Calculated properties

Ba-Cu-Au compound Ba₄CuAu₂ (space group C2/m) | DFT-HSE06 | DOS near EF (about ±0.4 eV) 0.643 states/eV per atom | shear modulus (VRH average) 9.56 GPa | Hill-averaged Young's modulus 24.40 GPa | Poisson's ratio from the Hill-averaged bulk and shear moduli 0.275 | longitudinal sound velocity vl (polycrystalline) 2.304 km s⁻¹ | transverse sound velocity vt of the polycrystalline aggregate 1.283 km s⁻¹
Ti-Ir-Rh compound Ti₄IrRh (space group P4/mmm), (101) surface plane, 8.7 Å film | DFT-r2SCAN | work function 3.27 eV
ZrSeS (space group Imma) | DFT-r2SCAN | formation energy from the elements -1.69 eV atom⁻¹
Rh-Au-Cu compound RhAuCu₄ (space group F4̄3m), neutral Rh vacancy defect, 24-atom cell | HLE17 | DOS near EF (about ±0.4 eV) 0.343 states/eV per atom
Y-Pd-Zn-Cd compound Y₃Pd₃ZnCd₂ (space group Amm2) | PET-MAD-S 1.6 (machine-learned potential) | formation energy from the elements -0.76 eV atom⁻¹
ytterbium nickel silicide (YbNi₂Si₂) (space group I4/mmm), Pt replacing Ni, 1 in 10 | DFT-r2SCAN | length of lattice vector a 3.938 Å | cell parameter along the c axis 9.603 Å | average of the 4 shortest interatomic distances from the doping site 2.399 Å | per-atom volume change ΔV/V0 1.624 %
monazite-type calcium sulfate, vanadium replacing S, 1 in 4 | DFT-r2SCAN | net spin magnetic moment per cell 1 μB | maximum local spin moment 0.639 μB
Pd-In compound Pd₃In (space group Pm3̄m), Be replacing Pd, 1 in 24 | DFT-HSE06 | substitution energy E_sub -0.35 eV
bismuth indium selenide (BiInSe₃) (space group Pnma), (100) surface plane, 14.7 Å film | DFT-HSE06 | calculated E_gap 1.63 eV; vs observed: BiInSe3 (alloy, R-3m): band gap 0.85 eV (film, optical)
lead tin sulfide (Pb₅SnS₆) (space group C2/m), neutral S-on-Pb antisite (site 1 of 3), 36-atom cell, from the pure elements | N12 (remark: doubtful: it includes the strain energy of another functional's geometry) | E_form 1.67 eV
Cd₂Zn₅S₅Se₂ (space group R3m), neutral Zn vacancy defect (site 1 of 5), 42-atom cell | DFT-PBEsol (remark: doubtful: the moment doesn't fit the electron count, so bands are partly filled on this k-mesh) | net spin magnetic moment per cell 0.916 μB | maximum local spin moment 0.099 μB
Sr2ZnTe2F2 (space group P-4m2), Co substituting for Zn, 1 in 4 | LDA+U | net spin magnetic moment per cell 3 μB | maximum local spin moment 2.413 μB